Calculated properties

Crystal	Symmetry	Case	Theory	Remark	Result	observed
MgZn₂Te₃(100) surface	Imm2	6.5 Å thick	WC	doubtful: it includes the strain energy of another functional's geometry	γ_surf 0.41 J m-2	-
PdTa₂S₂Se₄	C2/m	2D slab, 1 monolayer	PBE+D3(BJ)	-	E_form -0.64 eV/atom	-
Si₃N₄ (trisilicon tetranitride)	-	thin (0001)-oriented layer, approx. thickness 7 Å, Sb instead of the outermost N	HSE06@PBE	-	ionization potential 5.73 eV	-
WMo₂S₄Se₂	P3m1	neutral Mo antisite on the Se site (Mo(Se)) (next to 3 Mo), 36-atom simulation cell	rev-vdW-DF2	-	net spin magnetic moment per cell 2 μ_B; largest atomic spin magnetic moment 1.615 μ_B	-
Ga2NP	R3m	(11-20) surface, 7.0 Å film	GGA-PBEsol	-	γ_surf 0.57 J m-2	-
Pt2GeSi	Pmn21	(100) surface, 7.3 Å film	GGA-PBEsol	-	work function Φ 4.87 eV	-
2H-WSSe	-	2D slab, 2L	HSE	doubtful	EA 3.16 eV	-
V₂WTi(110) surface	Fm-3m	6.5 Å thick	WC	doubtful: it includes the strain energy of another functional's geometry	γ_surf 2.61 J m-2	-
BaSrNb₂O₆	P4/mmm	-	GGA-PBE	-	near-Fermi-level density of states (DOS, window half-width ≈ 0.4 eV) 0.259 states/eV per atom	-
Ga4AsSb3	Cm	(010) surface, 10.6 Å film	GGA-PBEsol	-	γ_surf 0.56 J m-2	-
GaAlAsSb	P3m1	-	GGA-PBE	-	bulk modulus B 54 GPa	-
Ru₂FePb(110) surface	Fm-3m	6.6 Å thick	r²SCAN	doubtful	γ_surf 1.58 J m-2	-
MgCdSn2O6	R3	neutral Sn vacancy (site 2 of 2), 40-atom cell	GGA-PBE	-	net spin magnetic moment per cell 4 μ_B; largest atomic spin magnetic moment 0.494 μ_B	-
CaCo₂P₂(100) surface	I4/mmm	7.7 Å thick	GGA-PBE	-	near-Fermi-level density of states (DOS, window half-width ≈ 0.2 eV) 0.538 states/eV per atom; largest atomic spin magnetic moment 0.000 μ_B	-
MgCr₂O₄ (magnesium chromite)	I4₁/amd	substitutional Li on the Mg site (Li(Mg)), substitution level 1/4	GGA-PBEsol	-	a 5.903 Å; lattice parameter c 8.066 Å; average distance from the dopant site to its 4 nearest neighbors 1.957 Å; per-atom volume change ΔV/V_0 -1.359 %	-
Al₆P₂As₃Sb	Cm	-	GGA-PBEsol	doubtful: it includes the strain energy of another functional's geometry	E_form -0.40 eV/atom	-
HfTiZr2O8	Fmm2	P substituting for O (4-fold site), 1 in 16	HSEsol	-	computed largest energy gap near the Fermi level 1.251 eV; computed HOMO-LUMO gap 0.873 eV; net spin magnetic moment per cell 1 μ_B; largest atomic spin magnetic moment 0.321 μ_B	-
In₄GaBP₃As₃	Cm	-	GGA-PBEsol	-	formation energy referenced to the Cm phases of In₄Ga₂P₃As₃ and In₄B₂P₃As₃ 5.995 meV per atom	-
NbSe₂ (niobium(IV) selenide)	P6₃/mmc	-	PBE+D3(BJ)	-	V/N 20.6 A^3/atom	volume 21.44 Å³/atom (diffraction)
Rb₂SbBr₆ (rubidium hexabromoantimonate(IV))	Fm-3m	(111) facet, 6.1 Å thick	GGA-PBEsol	-	work function Φ 5.40 eV	-
Hf₄TiN₅	I4/mmm	-	RPBE	doubtful: it includes the strain energy of another functional's geometry	E_form -1.68 eV/atom	-
NbP	I41md	Hf substituting for Nb, 1 in 18	GGA-PBE	-	a 3.349 Å; lattice parameter c 11.47 Å; average distance from the dopant site to its 6 nearest neighbors 2.586 Å; per-atom volume change ΔV/V_0 0.742 %	-
Zn2SSe	P3m1	-	GGA-PBEsol	-	V/N 20.8 A^3/atom	-
GaSe (gallium monoselenide)	-	2D slab	DFT-LDA	-	ionization potential 5.99 eV	-
WMoGeSi3	Cm	As substituting for Ge, 25% As	optB88-vdW	-	near-Fermi-level density of states (DOS, window half-width ≈ 0.4 eV) 0.184 states/eV per atom	-
CaCN₂ (calcium carbodiimide)	R-3m	(11-20) facet, 7.4 Å thick	LAK	doubtful: it includes the strain energy of another functional's geometry	γ_surf 0.79 J m-2	-
chalcopyrite copper aluminium disulphide(110) surface	I-42d	3.8 Å thick	r²SCAN+D3(BJ)	-	ionization potential 6.08 eV	-
Pt2Al9	P21/c	(001) surface, 4.4 Å film	WC	doubtful: it includes the strain energy of another functional's geometry	γ_surf 1.56 J m-2	-
GaAl₃Sb₄	Pm	-	PET-MAD-S 1.6 (machine-learned potential)	-	V/N 29.4 A^3/atom	-
As₂S₃ (diarsenic trisulfide)	-	2D slab	GGA-PBE	-	ionization potential 5.76 eV	-
Co₂GeSi(100) surface	P2₁	13.5 Å thick	GGA-PBEsol	-	work function Φ 4.58 eV	-
HfSe₂ (hafnium(IV) selenide)	-	2D slab	HSE	-	EA 4.78 eV	-